{"formula": "Li3P (trilithium phosphide)", "sg": "P6/mmm", "xc": "DFT-PBE", "bulk modulus [GPa]": 29, "observed": "Li3P (hexagonal Na3As-type, P63/mmc): bulk modulus 30 GPa (powder, 300 K, XRD pressure-volume data)"}
{"formula": "Ta2PSbS2", "sg": "Cm", "xc": "AM05", "bulk modulus [GPa]": 89}
{"formula": "rock salt hafnium(III) nitride", "sg": "Fm-3m", "xc": "DFT-PBE", "bulk modulus [GPa]": 273, "observed": "bulk modulus 260 GPa"}
{"formula": "Sn2GeSi", "sg": "P-4m2", "xc": "DFT-PBEsol", "bulk modulus [GPa]": 57}